DFT results

crystal & symmetry & system & theory & remark & total magnetic moment per atom [μB/atom] & measured \\
\hline
MnAl (manganese aluminum) & Pm-3m & +1.6% biaxial strain in the (110) plane & r2SCAN+SOC & - & 1.67 & - \\
Fe-Pd-Pt compound FePdPt$_2$ & P4/mmm & +1.5% uniaxial strain along [110] & DFT-HSE06 & - & 1.28 & - \\
nickel molybdenum selenide (NiMo$_3$Se$_8$) & R-3 & - & DFT-r2SCAN & doubtful & 0.33 & - \\
Ni-Ag compound Ni$_5$Ag & P4/mmm & - & DFT (LDA) & - & 0.46 & - \\
Cu$_2$NiS$_3$SiTe & Cm & - & DFT-HSE06 & - & 0.25 & - \\
Mn-Co compound MnCo$_2$ & Fd-3m & - & MS0 & - & 2.42 & - \\
F$_6$NO$_2$Ru & Cmmm & - & r2SCAN+D3(BJ) & - & 0.30 & - \\
Fe-Co-Ni compound Fe$_8$Co$_3$Ni & C2/m & - & DFT-PBEsol & - & 2.22 & - \\
L12 Co$_3$Ti & - & - & DFT-PBEsol & - & 0.57 & - \\
Co-In compound Co$_2$In$_3$ & P-3m1 & - & DFT (LDA) & - & 0.17 & - \\
Fe-Ir compound FeIr$_5$ & Cmmm & +2.4% uniaxial strain along [100], other dimensions held & DFT-HSE06 & - & 0.00 & - \\
XA-type CoFe$_2$Si & - & - & r2SCAN+SOC & - & 1.31 & saturation moment per atom = 1.22 μB (polycrystal, 5 K, SQUID magnetometry at 5 T) \\
chromium tantalum fluoride (CrTaF$_6$) & Fm-3m & - & r2SCAN+rVV10 & - & 0.50 & - \\
europium manganese arsenide (EuMn$_2$As$_2$) & P-3m1 & - & r2SCAN+SOC & not the ground state & 2.57 & - \\
Co-Pd-Ni compound CoPdNi$_4$ & Cmmm & +2.25% biaxial strain in the (001) plane, other dimensions held & HISS & doubtful: it relaxed to a cell whose proportions differ from the given one's by over 8% & 1.02 & - \\
wolframite-type nickel(II) molybdate & - & -1% biaxial strain in the (001) plane & PBEsol+U & not the ground state & 0.33 & - \\
Ti-Fe-Ni-Al compound TiFeNiAl & F-43m & +3% biaxial strain in the (001) plane & PBEsol+SOC & - & 0.07 & - \\
Pd-Ni compound PdNi$_5$ & P-6m2 & - & WC & - & 0.59 & - \\
Bi$_2$BrO$_4$Tm & P4/mmm & +1.5% biaxial strain in the (001) plane & DFT (LDA) & - & 0.25 & - \\
L12 FePt3 & Pm-3m & - & r2SCAN+rVV10 & not the ground state & 1.18 & Fe0.25Pt0.75 (alloy, Fm-3m): saturation moment per atom = 0.94 μB (4.2 K, magnetization) \\
Cd2MnSe3 & P63mc & on the lattice of Cd2MnS3 & DFT-r2SCAN & - & 0.83 & - \\
CoSn2I6 & C2/m & - & DFT-HSE06 & - & 0.33 & - \\
Br$_4$Cs$_2$I$_2$MnSr & I4/mmm & - & DFT (LDA) & - & 0.50 & - \\
TiCu3 & I4/mmm & on the lattice of TiAl3 & PBEsol+SOC & - & 0.14 & - \\